DFT results

cubic intermetallic LaPdSn in F-43m, no. 216 | r²SCAN+rVV10 | E_form -0.9 eV per atom
monoclinic Sn3S2 (tin sulfide) in P21/m, no. 11 | PBE | E_form -0.2 eV per atom
monoclinic LiRbH2O2 in Pm, no. 6 | PBE (remark: doubtful: it includes the strain energy of another functional's geometry) | E_form -1.3 eV per atom
orthorhombic CsAu2Br3 (cesium gold bromide) in Cmcm, no. 63 | PET-OMat-S (machine-learned potential) | E_form -0.7 eV per atom
tetragonal PbGe (lead germanide) in I-4m2, no. 119 | PW91 | E_form 0.3 eV per atom
monoclinic In6Se7 (indium selenide) in P21/m, no. 11 | r2SCAN (remark: doubtful: it includes the strain energy of another functional's geometry) | E_form -0.6 eV per atom
MgReSbBi in I4/mmm | PBEsol | E_form 0.4 eV per atom
hexagonal Sc2GaAlO6 (scandium gallium aluminum oxide) in P-6m2, no. 187 | r2SCAN | E_form -3.3 eV per atom
hexagonal AlBP2 in P-6m2, no. 187 | rev-vdW-DF2 | E_form 0.4 eV per atom
LiCdC12 in P6/mmm | r2SCAN (remark: doubtful: it includes the strain energy of another functional's geometry) | E_form 0.0 eV per atom
orthorhombic Ag3NbSe4 (silver niobium selenide) in Imm2, no. 44 | PBE (remark: doubtful: it includes the strain energy of another functional's geometry) | E_form -0.3 eV per atom
orthorhombic Sc3NiC4 (scandium nickel carbide) in Immm, no. 71 | PBE | E_form -0.5 eV per atom
cubic bismuth antimonide in F-43m, no. 216 | r²SCAN+rVV10 (remark: doubtful: it includes the strain energy of another functional's geometry) | E_form 0.3 eV per atom
rhombohedral silicon carbide in R3m, no. 160 | revPBE (remark: doubtful: it includes the strain energy of another functional's geometry) | E_form -0.1 eV per atom; vs experimental value: SiC (phase not stated): formation enthalpy -65.3 kJ/mol (298 K)
orthorhombic intermetallic TiWCu6 in Pmm2, no. 25 | AM05 | E_form 0.1 eV per atom
ilmenite-type LN in R-3, no. 148 | r2SCAN (remark: doubtful: it includes the strain energy of another functional's geometry) | E_form -2.7 eV per atom; vs experimental value: LiNbO3 (R3c): formation enthalpy -1338 kJ/mol, or -2.774 eV/atom
orthorhombic hafnium orthosilicate in Ima2, no. 46 | MACE-MPA-0+D3(BJ) (machine-learned potential) | E_form -3.1 eV per atom; vs experimental value: HfSiO4 (I41/amd): formation enthalpy -2050 kJ/mol (powder, 298 K, drop solution calorimetry)
cubic Pb2HfZrO6 (lead hafnium zirconium oxide) in Fm-3m, no. 225 | LDA (remark: doubtful: it includes the strain energy of another functional's geometry) | E_form -2.8 eV per atom
rhombohedral ordered Sn0.6Si0.4 in R3m, no. 160 | MACE-MPA-0 (machine-learned potential) | E_form 0.1 eV per atom
trigonal ordered HgSe0.5Te0.5 in P3m1, no. 156 | PBE | E_form -0.2 eV per atom
tetragonal SrPbTi2O6 (strontium lead titanium oxide) in I-42m, no. 121 | PBEsol | E_form -2.8 eV per atom
TaNiP in Pnma | PBE | E_form -0.8 eV per atom
cubic Pb2TlTaO6 (lead thallium tantalum oxide) in Fm-3m, no. 225 | SevenNet-l3i5 (machine-learned potential) | E_form -1.5 eV per atom
tetragonal CoPtSi4 (cobalt platinum silicide) in I41/amd, no. 141 | PBE (remark: doubtful: it includes the strain energy of another functional's geometry) | E_form -0.4 eV per atom